Simulation summary

- SrMgS2O8 in P-3m1: r2SCAN meta-GGA (remark: doubtful) reciprocal of the direction-averaged inverse hole effective mass 2.388 mₑ
- As1 Sb1 Sn1 Zn1 in I2_12_12_1: GGA-PBEsol bulk elastic modulus 53 GPa
- Ge2 Nb1 Sb2 Zr1 in P4mm: optB86b-vdW DOS within ~0.2 eV of E_F 0.296 states/eV per atom
- Al1 Cu1 Hf1 Ir1 in F-43m: MS0 DOS within ~0.2 eV of E_F 0.564 states/eV per atom, mean Fermi speed 4.405 10⁵ m/s
- 3R-MoSe2 in R3m: r2SCAN+D3(BJ) (remark: without LO-TO splitting) ω_max(Γ) 354 1/cm; vs measured: MoSe2 (2H, P63/mmc): highest zone-centre phonon = 353 cm⁻¹ (few layers, film, 2 layers, 300 K, confocal Raman)
- NaBiSSe in R3m: DFT-LDA (remark: doubtful) reciprocal of the direction-averaged inverse hole effective mass 0.719 mₑ
- B1 C4 Cu1 N4 in P-43m, -1.6% isotropic strain within the (001) plane: HISS theoretical bandgap 5.4 eV
- Ir1 Ni3 Pt5 in P31m: DFT-LDA DOS within ~0.2 eV of E_F 1.861 states/eV per atom, spin polarization near E_F -23.24 %
- CsRbCdZnF6 in F-43m: HSE06 hybrid DFT ρ_calc 5.225 g/cm^3, average nearest-neighbor distance 2.288 angstrom, lattice parameter a 8.656 angstrom, average distance from Rb to its 12 nearest neighbors 3.062 angstrom, average distance from Cs to its 12 nearest neighbors 3.062 angstrom
- V3Cu in Cmmm, at 20 GPa: GGA-PBEsol (remark: without LO-TO splitting) ω_max(Γ) 334 1/cm
- Al1 Mo1 Nb1 Ti1 in P4mm, under +3.6% shear between [001] and [110]: SevenNet-0 (machine-learned potential) (remark: without LO-TO splitting) ω_max(Γ) 267 1/cm
- Sr4 Te3 in R-3m: PET-OMat-S+D3(BJ) (machine-learned potential) (remark: without LO-TO splitting) ω_max(Γ) 150 1/cm
- Al3 As5 Ga1 In1 in Imm2: r2SCAN meta-GGA static k value 12
- F4 H2 Hg1 in C2/m, pressurized to 1.5 GPa: rVV10 V/N 11 A^3/atom
- Hf1 Se2 in R-3m, +3% isotropic strain within the (0001) plane: HSE06+D3 theoretical lowest direct bandgap 2.313 eV, E(ε) − E(0) 18.63 meV per atom, mean in-plane stress σ_∥ (positive = tensile) 3.693 GPa; vs measured: unstrained Hf1 Se2 (1T, P-3m1): smallest direct gap = 2.02 eV (reflectivity)
- Al2 Co2 Ti1 in I4/mmm: MACE-MPA-0 (machine-learned potential) (remark: doubtful: it relaxed to a cell whose proportions differ from the given one's by over 8%) V/N 13 A^3/atom
- Ba1 Ca3 Pd1 in Pm-3m: DFT-LDA (remark: without LO-TO splitting) ω_max(Γ) 204 1/cm
- Cu2 Mg1 S4 Sn1 in I-42m: HSE06 hybrid DFT heat of formation -0.7 eV/atom
- B1 W2 in I4/mcm, -1.5% isotropic strain within the (110) plane: OFR2 V/N 12 A^3/atom; vs measured: unstrained B1 W2 (I4/mcm): volume = 12.26 Å³/atom (diffraction)
- Lu2 S2 Te1 in Immm, cell parameters taken from Sc2S2Te: DD-r2SCANH theoretical lowest direct bandgap 2.726 eV
- ScZr2MgN in P4/mmm, +0.8% biaxial strain in the (001) plane: r2SCAN meta-GGA lattice parameter a 4.557 angstrom, lattice parameter c 4.460 angstrom, ρ_calc 4.763 g/cm^3, average nearest-neighbor distance 2.441 angstrom, minimum first-shell distance around Mg 3.188 angstrom, longest center-to-vertex distance in the Mg coordination polyhedron 3.223 angstrom
- stolzite (PbWO4): HSE06 hybrid DFT theoretical bandgap 4.6 eV; vs measured: band gap = 4.7 eV (thermoluminescence and photocurrent)
- Ca1 Ir2 O6 in P-31m: GGA-PBEsol DOS within ~0.2 eV of E_F 0.747 states/eV per atom, spin polarization near E_F 58.79 %, largest on-site spin moment 0.554 μB
- Mg2CdHg4S7 in R3m: GGA-PBEsol theoretical lowest direct bandgap 0.165 eV
- Ga3AsSb2 in P3m1, at 4 GPa: r2SCAN meta-GGA volume change -5.854 %
- Au9 Ni1 Pt2 in C2/m, +3% (001) biaxial strain, out-of-plane dimension fixed: r2SCAN meta-GGA DOS within ~0.4 eV of E_F 0.562 states/eV per atom, E(ε) − E(0) 30.32 meV per atom, mean in-plane stress σ_∥ (positive = tensile) 8.880 GPa
- CsVTe2 in C2/c: r2SCAN meta-GGA V/N 41 A^3/atom
- Ba2 Bi1 K2 Sb1 in P-4m2, -2.25% (100) biaxial strain, out-of-plane dimension fixed: r2SCAN meta-GGA static k value 9
- Ba1 Na2 P2 Sr1 in P-4m2: N12 reciprocal of the direction-averaged inverse hole effective mass 1.197 mₑ, VRH shear modulus G 14.31 GPa, Hill-averaged Young's modulus 37.41 GPa, single-crystal elastic constant C11 52.05 GPa, single-crystal elastic constant C12 28.45 GPa
- Al6 Ti1 Zr1 in P-6m2: GGA-PBEsol V/N 16 A^3/atom
- Al2 In3 N4 Sb1 in R3m: PET-MAD-S 1.6 (machine-learned potential) heat of formation -0.5 eV/atom
- H5 I2 N1 in Imm2: r2SCAN+D3(BJ) heat of formation -0.5 eV/atom